Calculated properties

Q: What does HSE06 give for tetragonal perovskite HfSrO3?
A: The calculated minimum vertical band gap is 5.704 eV and the m_h* (harmonic average over directions) is 2.014 m_0.
Experimentally, HfSrO3 (Pnma) has a band gap of 6.1 eV (film, spectroscopic ellipsometry).

Q: What does MACE-MPA-0 (machine-learned potential) give for Sn4InCo2Au (space group No. 164)?
A: The enthalpy of formation is -0.08 eV atom⁻¹.

Q: What does PBEsol give for NiPtRu2N (space group No. 123) (at 10 GPa)?
A: The density of electronic states g(E) within roughly 0.2 eV on either side of the Fermi level is 1.202 states/eV per atom, the Voigt–Reuss–Hill shear modulus is 126.7 GPa, the E_VRH is 338.6 GPa, the C11 is 604.8 GPa, the C12 is 240.8 GPa and the C13 is 237.3 GPa.

Task: estimate the LDA result for Al3Cu3MoNb (space group No. 25).
Answer: density of electronic states g(E) within roughly 0.2 eV on either side of the Fermi level 0.573 states/eV per atom

Q: What does HSE06 give for RbNa5As2 (space group Immm) (+1% biaxial strain in the (010) plane, other dimensions held)?
A: The calculated minimum vertical band gap is 0.360 eV, the energy relative to the unstrained structure is 0.777 meV/atom and the mean biaxial stress (tension positive) is 0.367 GPa.

Task: estimate the r2SCAN result for Sc2In2P3F3 (space group C2) (+3% uniaxial strain along [010], other dimensions held).
Answer: m_h* (harmonic average over directions) 1.302 m_0, energy relative to the unstrained structure 4.186 meV/atom and uniaxial stress (tension positive) 2.474 GPa

Task: estimate the MACE-MPA-0 (machine-learned potential) result for ZnRu5Hf4 (space group No. 123).
Answer: bulk modulus 197 GPa

Q: What does WC give for InFe7N2 (space group No. 123)?
A: The enthalpy of formation is -0.13 eV atom⁻¹.